First-principles data

| Compound | Space group | Case | Functional | Result | measured |
|---|---|---|---|---|---|
| K3NbO2(O2)2 | Fmm2 | - | r²SCAN+rVV10 | cell volume per atom 16.4 Å^3/atom | - |
| cesium lithium nickel oxide (Cs$_4$LiNi$_3$O$_8$) | Amm2, orthorhombic | - | DFT (r2SCAN) | cell volume per atom 22.0 Å^3/atom | - |
| sodium molybdenum oxide (Na$_2$Mo$_3$O$_{10}$) | Fmm2, orthorhombic | - | DFT (r2SCAN) | formation enthalpy -2.09 eV atom⁻¹ | - |
| Tl$_2$PbTeBr$_2$ | P3m1, trigonal | - | hybrid DFT (HSE06) | calculated bandgap energy 1.55 eV | - |
| potassium lithium cobalt hydride (K$_2$LiCoH$_6$) | Fm$\bar{3}$m, cubic | species: H2 | DFT (r2SCAN) | H$_2$ release energy 0.55 eV per molecule; mass of H$_2$ liberated in step 1 per unit mass of starting material 0.67 % | - |
| Fe$_2$CuAl intermetallic | I4/mmm, tetragonal | - | DFT (PBE) | largest atomic magnetic moment 2.34 μ_B; saturation magnetisation μ_0M_s 1.10 T; magnitude of the spin polarization at the Fermi level 19 %; energy of the lowest non-ferromagnetic order relative to the ferromagnetic state 70 meV per magnetic atom | Fe2CuAl (F-43m): saturation moment per atom 0.825 μB (polycrystal, 5 K, SQUID magnetometry at 5 T) |
| cesium copper fluoride (Cs$_5$Cu$_2$F$_8$) | Immm, orthorhombic | - | DFT (PBE) | formation enthalpy -2.22 eV atom⁻¹ | - |
| cesium calcium chloride (Cs$_2$CaCl$_4$) | I4/mmm, tetragonal | - | hybrid DFT (HSE06) | calculated bandgap energy 6.42 eV | - |